Crystal; Symmetry; Case; Method; Remark; net spin moment [Bohr magnetons per atom]; experiment
Bi₂PrO₄I; P4/mmm; P = 12 GPa; PBE+U; -; 0.25; -
L10 NiFe; P4/mmm; +0.5% uniaxial strain along [100]; DFT-LDA; -; 1.49; unstrained Fe0.5Ni0.5 (alloy, Fm-3m): saturation moment per atom = 1.69 μB (experimental value quoted from Swartzendruber et al.)
BiMnSbS₄; -; two-dimensional structure; LAK; -; 0.71; -
VBiTe₄; Pmn2₁; -; PBE+D3(BJ); -; 0.17; -
V₃TiO₈; P2/m; biaxially strained by -0.75% in the (001) plane; DFT (PBEsol); -; 0.25; -
ReTiS₂Se₂; P6̄m2; -; vdW-DF; -; 0.12; -
NiO; R-3m; -; RPBE; -; 0.00; -
MnInZnO₄; Imma; -; r2SCAN meta-GGA; -; 0.00; -
L12-ordered PtFe₃; -; -; DFT (PBE); -; 2.13; saturation moment per atom = 2.15 μB
Pd₂CoFe₃; P3m1; -; DFT (PBEsol); doubtful: the run may have ended in a false, metastable or unconverged electronic or spin state; 1.32; -
Zn₄MnS₅; P3m1; -; DFT (PBEsol); -; 0.50; -
ZnMnTe2; Cm; -; WC; -; 0.00; -
CuF; I4/mmm; -; r2SCAN+D3(BJ); -; 0.04; -
FeB; Pnma; -; RPBE; -; 0.57; saturation moment per atom = 0.549 μB (powder, magnetometry)
AlMn; P4/mmm; -; DFT (PBE); -; 1.16; -
Zn₃Ni₂Rh₇C₃; Pmma; -; DFT (PBE); -; 0.10; -
VWSSe3; P3m1; +3% biaxial strain in the (0001) plane; PBE+D3(BJ); -; 0.15; -
Ni₄ErY₃Sb₄; P4̄3m; -; SCAN; -; 0.25; -
V₂CdAg₂O₇; P4̄2₁m; -; r2SCAN meta-GGA; -; 0.00; -
NbFeBa₂O₆; P4/mmm; biaxially strained by +2.4% in the (001) plane; vdW-DF-C09; -; 0.40; -
MnFe; Pm3̄m; -; r2SCAN+rVV10; -; 1.53; -
MnCdTe₂; Cmmm; -; DFT (PBEsol); -; 0.00; -
TiCr2Ge6; C222; -1.5% biaxial strain in the (001) plane; DFT (PBEsol); -; 0.22; -
Mn3O4; I41/amd; -; DFT (PBEsol); not the ground state; 1.84; saturation moment per atom = 0.264 μB (body-centred tetragonal)
AgCo₄Rh; P6̄; ε_biax = +4.5% in the (101̄0) plane, all other strains zero; DFT (PBE); -; 1.34; -
CuInSn2O6; Amm2; -; r2SCAN meta-GGA; -; 0.01; -
NiPtCoFe; Pmmm; biaxially strained by -1% in the (001) plane; DFT (PBE); -; 1.40; unstrained NiPtCoFe (alloy, Fm-3m): saturation moment per atom = 1.452 μB (50 K, isothermal magnetization)
MgAg2CoF7; Ima2; -; PBE+U; -; 0.00; -
NiCo₂Ir; R3̄m; lattice parameters set to FeCo₂Ni values; revPBE; -; 1.07; -
HgRu₃C; Pm3̄m; ε_[110] = -3%, uniaxial; DFT (PBE); doubtful; 0.13; -
MnFeSSe; -; sheet; DFT (PBEsol); doubtful; 0.30; -
Ni₇Co₂Fe₂Mn; Pmmm; -; DFT (PBE); -; 1.35; -